First-principles data

Q: What does DFT (PBEsol) give for S2 Se1 Zn3 (space group #156) (at 3 GPa)?
A: The average volume per atom is 19 A^3/atom.

Q: What does DFT (PBEsol) give for Cs1 Cu3 Hf1 Se4 (space group #215)?
A: The average volume per atom is 28 A^3/atom.

Task: estimate the DFT (PBE) result for C3 Pb3 Si2 (space group #156) (on the lattice of Ge3Si2C3).
Answer: calculated bandgap 0.0 eV

Q: What does DFT (PBE) give for Mg1 Pb4 Se3 Te2 (space group #8) (+0.75% shear strain between [100] and [010])?
A: The hole effective mass (harmonic mean over directions) is 0.204 m₀, the strain energy per atom is 0.069 meV per atom and the shear component of the stress tensor is 0.099 GPa.

Q: What does DFT (PBE) give for As1 Nb1 (space group #194)?
A: The electronic DOS in a window of about ±0.2 eV centered on the Fermi energy is 0.601 states/eV per atom.

Task: estimate the DFT (PBEsol) result for Ga1 In1 O3 (space group #12).
Answer: electron effective mass m* 0.18 m₀

Q: What does r2SCAN+rVV10 give for ordered Ga$_{0.5}$Al$_{0.5}$Sb (space group #160)?
A: The average volume per atom is 29 A^3/atom.

Task: estimate the PBE+U result for GdOs4B4 (space group P42/n).
Answer: net magnetic moment μ 0.0 μ_B/atom

Q: What does DFT (PBE) give for N2 O1 Zr2 (space group #11) (+3% biaxial strain in the (001) plane)?
A: The longest Zr–neighbour distance in the first coordination sphere is 2.454 angstrom and the out-of-plane strain normal to (001) is -2.199 %.

Task: estimate the DFT (PBE) result for Ge1 O8 Si2 W1 (space group #47) (remark: doubtful: it includes the strain energy of another functional's geometry).
Answer: ΔE$_{f}$ -1.9 eV atom⁻¹

Task: estimate the HSE06@PBE result for Ca1 N8 Si6 (space group #44).
Answer: calculated bandgap 4.5 eV

Q: What does DFT (r2SCAN) give for Cd3 S2 Sn1 Te2 (space group #123) (at 1 GPa)?
A: The average volume per atom is 25 A^3/atom.

Task: estimate the SevenNet-0 (machine-learned potential) result for CoNi3Cu8 (space group Pm-3m).
Answer: lowest q = 0 optical phonon frequency ν$_{opt}$ (minus sign if imaginary) -55.43 1/cm

Task: estimate the revPBE result for F3 Li1 Mn1 (space group #198) (remark: not the ground state).
Answer: net magnetic moment μ 1.0 μ_B/atom

Task: estimate the PBE+D3(BJ) result for Li1 Mo3 S6 (space group #164).
Answer: ΔE$_{f}$ -0.8 eV atom⁻¹

Q: What does PET-MAD-S 1.6 (machine-learned potential) give for O7 Sr2 Ta2 (space group #227)?
A: The average volume per atom is 14 A^3/atom.
When O7 Sr2 Ta2 (Cmc21) is measured, the volume is 13.84 Å³/atom (diffraction).

Q: What does DFT (PBE) give for Al3 C6 Zr4 (space group #194) (+3.6% shear strain between [0001] and [11-20])?
A: The electronic DOS in a window of about ±0.4 eV centered on the Fermi energy is 0.096 states/eV per atom.

Q: What does PET-OMat-S (machine-learned potential) give for Co6 Fe1 Mn1 (space group #123) (+1.2% biaxial strain in the (100) plane)?
A: The average volume per atom is 10 A^3/atom.

Q: What does DFT (r2SCAN) give for ordered W$_{0.375}$Mo$_{0.625}$ (space group #35) (+2.4% uniaxial strain along [100])?
A: The electronic DOS in a window of about ±0.2 eV centered on the Fermi energy is 0.553 states/eV per atom, the strain energy per atom is 10.05 meV per atom and the uniaxial stress (tension positive) is 9.034 GPa.

Q: What does DFT (PBEsol) give for InSc2N3 (space group Cmcm)?
A: The electron effective mass m* is 0.53 m₀.

Task: estimate the DFT (PBEsol) result for ordered SnS$_{0.25}$Te$_{0.75}$ (space group #6).
Answer: average volume per atom 30 A^3/atom

Q: What does DFT (PBE) give for Ge1 Hf1 O4 (space group #216)?
A: The average volume per atom is 25 A^3/atom.
Experiment gives Ge1 Hf1 O4 (I41/a) a volume of 10.34 Å³/atom (diffraction).

Task: estimate the r2SCAN+rVV10 result for O5 V1 W1 (space group #107) (on the lattice of SnWO5).
Answer: net magnetic moment μ 0.1 μ_B/atom

Q: What does rev-vdW-DF2 give for Ge1 Mg1 O2 (space group #8)?
A: The ΔE$_{f}$ is -2.0 eV atom⁻¹.

Task: estimate the GFN1-xTB (tight binding) result for SiGe (space group Cc) (-3% biaxial strain in the (010) plane).
Answer: average volume per atom 22 A^3/atom

Q: What does DFT (PBEsol) give for AlGaPAs (space group Pmc21)?
A: The longest As–neighbour distance in the first coordination sphere is 2.453 angstrom.

Task: estimate the r2SCAN+D3(BJ) result for Al6Te2Se3S (space group Cm).
Answer: calculated bandgap 1.5 eV

Q: What does DFT (PBEsol) give for Mg1 O3 Si1 (space group #161)?
A: The hole effective mass (harmonic mean over directions) is 1.772 m₀.

Task: estimate the PBE+U result for Mn1 O3 Te1 (space group #62).
Answer: ΔE$_{f}$ -1.7 eV atom⁻¹

Q: What does DFT (PBEsol) give for rutile MoO$_{2}$ (space group #136) (started as rutile) (remark: doubtful: it includes the strain energy of another functional's geometry)?
A: The ΔE$_{f}$ is -1.8 eV atom⁻¹.
In experiments on it, the formation enthalpy is -130 kcal/mol (tetragonal, TiO2 type, 298 K).

Task: estimate the SCAN result for GaAlN2 (space group P3m1) (remark: doubtful: it includes the strain energy of another functional's geometry).
Answer: ΔE$_{f}$ -1.2 eV atom⁻¹

Task: estimate the DFT (PBE) result for Mg2Fe5GeC2 (space group P4/mbm).
Answer: lattice parameter a 8.900 angstrom and c 2.707 angstrom